Within r2SCAN with HSE06 band edges, interstitial nitrogen in magnesium cyanamide (space group P6_3/mmc) (in the growth that favours it most) is found to have a formation energy in the +1 charge state with the Fermi level at the valence band maximum of 4.82 eV, a formation energy in the 0 charge state with the Fermi level at the valence band maximum of 5.41 eV, a formation energy in the -1 charge state with the Fermi level at the valence band maximum of 7.87 eV, a formation energy in the -2 charge state with the Fermi level at the valence band maximum of 11.90 eV and a formation energy in the -3 charge state with the Fermi level at the valence band maximum of 16.07 eV.
A copper-on-barium antisite in Ba1 Cu1 F1 Se1 (space group P4/nmm) (in the growth that favours it most) was studied in r2SCAN with HSE06 band edges, where its E_form (EF at midgap) equals 1.57 eV.
Interstitial silicon in C1 N4 Si2 (space group Aea2) was studied in r2SCAN with HSE06 band edges (remark: further charges may be stable), where its number of unpaired electrons in the +4 charge state equals 0.00, its number of unpaired electrons in the +2 charge state equals 0.00, its number of unpaired electrons in the 0 charge state equals 0.00, its number of unpaired electrons in the -1 charge state equals 1 and its number of unpaired electrons in the -2 charge state equals 0.00.
Within r2SCAN+rVV10 with HSE06 band edges, Mg on Al's site in In7AlAs8 (space group F-43m) (in the growth that favours it most) is found to have a formation energy in the 0 charge state with the Fermi level at the valence band maximum of 0.59 eV and a formation energy in the -1 charge state with the Fermi level at the valence band maximum of 0.62 eV.
Within r2SCAN meta-GGA, the (010) facet of Ag2 Hg1 O4 Si1 (space group Fmm2) (half a plane of Ag termination above O) is found to have a surface energy σ of 0.44 J/m^2.
Within r2SCAN with HSE06 band edges, the hydrogen interstitial in potassium silver sulfide (KAg5S3) (space group P-62c) (in the growth that favours it most) is found to have a formation energy in the +1 charge state with the Fermi level at the valence band maximum of 0.44 eV, a formation energy in the 0 charge state with the Fermi level at the valence band maximum of 1.62 eV and a formation energy in the -1 charge state with the Fermi level at the valence band maximum of 3.08 eV.
Within r2SCAN meta-GGA, the (001) facet of ramsdellite-type titania (O termination above O and Ti, from the bulk band edges) is found to have an ionisation energy of 7.84 eV. Experimentally, TiO2 (P42/mnm) has an ionisation energy of 7.36 eV (single crystal, (001) face, photoelectron spectroscopy).
The (001) facet of PTO (space group P2_1/m) (O termination above O and Pb, from the bulk band edges) was studied in HSE06 hybrid DFT, where its ionisation energy equals 5.83 eV. Experimentally, PbTiO3 (P4mm) has an ionisation energy of 6.9 eV (valence band maximum relative to vacuum).
Within r2SCAN+U, the (010) surface of CaLa2MoO6 (space group P21/c) (ending in O over O and LaO) is found to have an outward relaxation of surface O atoms relative to the slab center of -0.42 Å.
Within r2SCAN meta-GGA, the (110) surface of Y3Au3Sb4 (space group I-43d) (ending in half a plane of Sb over YAu) is found to have an outward relaxation of surface Sb atoms relative to the slab center of 0.09 Å.
Within r2SCAN with HSE06 band edges, a nitrogen-on-aluminum antisite in gallium aluminum nitride (GaAlN2) (space group P3m1) (in the growth that favours it most) is found to have a formation energy in the +2 charge state with the Fermi level at the valence band maximum of 6.32 eV, a formation energy in the +1 charge state with the Fermi level at the valence band maximum of 7.17 eV, a formation energy in the 0 charge state with the Fermi level at the valence band maximum of 9.10 eV, a formation energy in the -1 charge state with the Fermi level at the valence band maximum of 11.56 eV, a formation energy in the -2 charge state with the Fermi level at the valence band maximum of 14.73 eV and a formation energy in the -4 charge state with the Fermi level at the valence band maximum of 23.54 eV.
A neutral lutetium vacancy in pyrochlore Lu2V2O7 (Lu-rich) was studied in r2SCAN+U, where its ΔEf equals 8.35 eV.